pyrochlore Y2Ge2O7 (Fd-3m), +2.4% uniaxial strain along [111] | r2SCAN | mean electron effective mass: 0.33 electron masses
PtReSe4 (P3m1), at 1.5 GPa | rev-vdW-DF2 | net magnetic moment: 0.2 μB per atom
Sc3BN4 (Pm), at 6 GPa | r2SCAN | mean electron effective mass: 0.86 electron masses
PbHfO3 (Amm2), +1.2% biaxial strain in the (100) plane | GLLB-SC | computed band gap: 4.8 eV [measured: unstrained PbHfO3 (perovskite, Pbam): band gap = 3.4 eV (optical measurement)]
ZnAl2SiO6 (P-3m1), at 4.5 GPa | HSE06@PBE | computed band gap: 2.8 eV
FePt3 (P4/mmm), +1% biaxial strain in the (001) plane | PBEsol | volume: 14 Å³ per atom [measured: unstrained FePt3 (Pm-3m): volume = 14.42 Å³/atom (diffraction)]
trirutile-type Li2TiF6, -1.5% uniaxial strain along [100], other dimensions held | PBE | lowest optical phonon at the zone centre (negative if imaginary): 76.26 cm⁻¹ | mean electronic relative permittivity: 2.442 | long-wavelength refractive index (mean over directions): 1.562
WTi3Te8 (P-6m2) | rVV10 | shear modulus (Hill average): 17.04 GPa | Young's modulus (Hill average): 44.21 GPa | elastic constant C11: 88.80 GPa | elastic constant C12: 30.72 GPa | elastic constant C13: 15.08 GPa | elastic constant C33: 47.86 GPa
GeO2 (P3_121), at 6 GPa | PET-OMAD-S (machine-learned potential) | enthalpy relative to the P6222 structure: -199.0 meV/atom
In3GaTe2Se2, two-dimensional (2D) nanosheet | PBEsol (remark: doubtful) | ionization potential: 5.6 eV
2H-CuInO2 (P63/mmc), +1.6% biaxial strain in the (11-20) plane, other dimensions held | PET-MAD-S 1.6 (machine-learned potential) | energy relative to the unstrained cell: 7.577 meV/atom | mean in-plane stress, positive in tension: 5.316 GPa
KInOSe (Pmm2), +2.4% uniaxial strain along [100] | PBEsol | longest distance from In to its first shell of neighbours: 2.140 Å | mean transverse strain: -0.451 %